DFT results

| crystal | space group | case | method | remark | result | experimental value |
|---|---|---|---|---|---|---|
| HfS2 | Pnma | - | r2SCAN | - | computed direct gap E_g,dir 0.949 eV | - |
| MgHg4Se5 | I-4 | - | QSGW | - | computed direct gap E_g,dir 0.808 eV | - |
| HfSn4S6Se4 | P3m1 | - | rVV10 | - | computed direct gap E_g,dir 0.599 eV | - |
| Na2Li2BaP2 | R-3m | - | r2SCAN | - | computed direct gap E_g,dir 1.642 eV | - |
| AlIn3NP3 | Cm | under +1.2% shear between [100] and [010] | r2SCAN | doubtful: the gap is so narrow that the bands may be crossed or inverted | computed direct gap E_g,dir 0.099 eV | - |
| beta-ZrMo2O8 | - | -0.75% [001] uniaxial strain | HSE06 | - | computed direct gap E_g,dir 4.467 eV | - |
| B8P5Sb3 | Pm | - | TASK | - | computed direct gap E_g,dir 0.414 eV | - |
| TiSiC2 | P63mc | - | r2SCAN | - | computed direct gap E_g,dir 1.218 eV | - |
| Pb2SrS3 | Immm | on the lattice of Ba2SrS3 | DD-PBE0 | - | computed direct gap E_g,dir 2.325 eV | - |
| TiRuAl2 | F-43m | under 12 GPa | LMBJ | - | computed direct gap E_g,dir 0.639 eV | - |
| Ca2MgTe3 | P-3m1 | - | evGW0@PBEsol | - | computed direct gap E_g,dir 3.645 eV | - |
| CaMg5As4 | P-3m1 | - | HSE06 | - | computed direct gap E_g,dir 1.987 eV | - |
| Lu2Hf2O5Se2 | I4/mmm | constrained to the La2Hf2O5Se2 lattice | PBEsol | - | computed direct gap E_g,dir 1.951 eV | - |
| HfZr4Se10 | P-3m1 | - | r2SCAN | - | computed direct gap E_g,dir 1.347 eV | - |
| Ba3Sr3As2PBr3 | Cm | under biaxial strain of +3.6% in the (010) plane | MS2 | - | computed direct gap E_g,dir 1.570 eV | - |
| RbScS2 | P6_3/mmc | - | revTPSS | - | computed direct gap E_g,dir 2.690 eV | - |
| Li2MgHgSb2 | P-4m2 | - | PBEsol+D3(BJ) | doubtful: the gap is so narrow that the bands may be crossed or inverted | computed direct gap E_g,dir 0.112 eV | - |
| In3GaP3As | Cm | under biaxial strain of +1.2% in the (001) plane | SOGGA | - | computed direct gap E_g,dir 0.215 eV | - |
| MgCd4Se2Te3 | I-4m2 | - | HISS | - | computed direct gap E_g,dir 1.971 eV | - |
| CaAl2O4 | P21/m | - | WC | - | computed direct gap E_g,dir 5.106 eV | - |
| Sr2ScPO6 | I4/mmm | on the lattice of Sr2ScSbO6 | LDA | - | computed direct gap E_g,dir 3.016 eV | - |
| Sr2CuInO3S | P4/nmm | (001) biaxial strain, ε_∥ = +1.6%, ε_⊥ = 0 | HSE06 | - | computed direct gap E_g,dir 1.773 eV; strain energy E_s 6.081 meV/atom; half-trace of the in-plane stress tensor (compression negative) 3.591 GPa | unstrained Sr2CuInO3S (P4/nmm): band gap = 2.29 eV (powder, diffuse reflectance) |
| WMo2Se2Te4 | P3m1 | +2% biaxial strain in the (0001) plane, other dimensions held | HISS | - | computed direct gap E_g,dir 0.605 eV | - |
| Ge4SSe2Te | C2/m | - | HISS | - | computed direct gap E_g,dir 0.582 eV | - |
| In2Al2PAs3 | P3m1 | -1.2% biaxial strain in the (10-10) plane | HSE06 | - | computed direct gap E_g,dir 1.627 eV; strain energy E_s 3.165 meV/atom; half-trace of the in-plane stress tensor (compression negative) -1.713 GPa | - |
| In2GaF5 | I4mm | -1% uniaxial strain along [110] | HSE06 | - | computed direct gap E_g,dir 3.491 eV | - |
| Rb2AuBr | R3m | constrained to the Rb2AuI lattice | HSE06 | - | computed direct gap E_g,dir 3.505 eV | - |
| Be2Cd2ZnHgS6 | Cm | +1.5% shear strain between [100] and [010] | DD-r2SCANH | - | computed direct gap E_g,dir 2.803 eV | - |
| GaBP2 | R3m | uniaxial [1-100] strain of +3%, laterally clamped | HSE06+D3(BJ) | - | computed direct gap E_g,dir 1.801 eV | - |
| C2BiO3 | C2/m | under biaxial strain of -0.8% in the (100) plane | TPSSh | - | computed direct gap E_g,dir 3.454 eV | - |
| LuTlS2 | R-3m | - | optB88-vdW | - | computed direct gap E_g,dir 2.465 eV | - |
| MoCl6 | P-31m | under 1.5 GPa | rSCAN | - | computed direct gap E_g,dir 1.145 eV | - |